Simulation summary

- defect chalcopyrite zinc indium selenide (102) surface: r2SCAN+rVV10 semilocal ionisation energy 6.25 eV, semilocal electron affinity 4.77 eV
- ordered Ba0.5Ca1.5PbO4 (Pm), neutral Pb-site vacancy: r2SCAN change of the net moment by a vacancy 0.00 μB
- Ag2CdSiSe2S2 (C2): HSE06 calculated least direct gap 1.86 eV
- Mn2HfS6 (P-3m1): r2SCAN+rVV10 bulk modulus 38 GPa
- Zr5Pb3 (P63/mcm): r2SCAN volume 24 Å³/atom; vs expt.: volume = 23.04 Å³/atom (diffraction)
- ordered In0.25Ga0.75N (Cm): G0W0 with the Wannier-Mott model (from r2SCAN) (remark: with the binding by the Wannier-Mott model) calculated optical gap by G0W0 and the Bethe-Salpeter equation 2.27 eV; vs expt.: In0.25Ga0.75N (alloy, P63mc): band gap = 2.55 eV (film, 105 nm, 295 K, optical transmission)
- ScHf3N4 (Pm-3m), interstitial Fe: r2SCAN volume that one added Fe atom takes up 15.4 Å³, change of the cell's net moment with one Fe atom added 0.00 μB
- LuWO4 (P2/c): r2SCANh largest atomic moment 0.37 μB, magnetisation 0.00 T, lead of parallel spins over the best other order -6 meV per magnetic atom
- Ba7CuRu16O48 (Cm): r2SCAN formation energy -1.6 eV/atom
- BaCu2Sb2 (P4/nmm): r2SCAN shear modulus 31 GPa, Young's modulus 79 GPa
- Th2C (R-3m): r2SCAN+D4 largest atomic moment 0.04 μB, magnetisation 0.02 T, size of the spin polarisation at Fermi level 7 %
- TiTaMo (11-2) surface (C2/m): r2SCAN work function 4.6 eV
- CsAsF6 (R-3): r2SCAN+rVV10 volume 16 Å³/atom
- Mn2Fe(CN)6 (P-31m), interstitial H: r2SCAN binding energy of one added H atom -1.30 eV, volume that one added H atom takes up -3.1 Å³, change of the cell's net moment with one H atom added 1 μB
- PtIn (C2/m): RPBE adsorption energy of H by RPBE -0.24 eV
- Ti5Mn4Ag (P4/mmm), NSP calculation: r2SCAN density 6.79 g/cm³, cohesive energy 3.98 eV/atom, states at Fermi level 0.957 per eV per atom